Crystal & Space group & observed & Theory & Remark & B0 [GPa] \\
\hline
Ta2VFe3 & P63/mmc & - & MACE-MPA-0 (machine-learned potential) & - & 200 \\
antiperovskite OSnSr3 & Pm-3m & - & PET-MAD-S 1.6 (machine-learned potential) & - & 50 \\
Pd3V & P63/mmc & Pd3V (I4/mmm): bulk modulus 180.3 GPa (ultrasonic sound velocities at 10 MHz) & MEAM (force field) & - & 220 \\
Cd3STe3Zn & R3m & - & DFT (PBEsol) & - & 47 \\
AuCMnSc2 & P4/mmm & - & r2SCAN meta-GGA & not the ground state; doubtful & 120 \\
MnCo4Pd4 & I4/mmm & - & MACE-MPA-0 (machine-learned potential) & - & 166 \\
Zr4TaC5 & I4/m & - & PET-OMat-S (machine-learned potential) & - & 237 \\
GaNi6Zr & P4/mmm & - & DFT (PBEsol) & - & 198 \\
Ga2N5Sc3 & I-4m2 & - & SevenNet-l3i5 (machine-learned potential) & - & 156 \\
O2SbTi3 & P-3m1 & - & MACE-MPA-0 (machine-learned potential) & - & 181 \\
NbRu5Ge4 & P4/mmm & - & DFT (PBEsol) & - & 246 \\
CGe3Sn4 & P3m1 & - & GFN1-xTB (tight binding) & - & 70 \\
AgIr7 & Fm-3m & - & HSE06 hybrid DFT & - & 343 \\
Pd7Si & Fm-3m & - & PET-OMat-S (machine-learned potential) & - & 175 \\
VMnCoPt & Pmmm & - & DFT (PBEsol) & doubtful & 238 \\
Ge3InIr4Sr2 & P-4m2 & - & PET-OMat-S (machine-learned potential) & - & 114 \\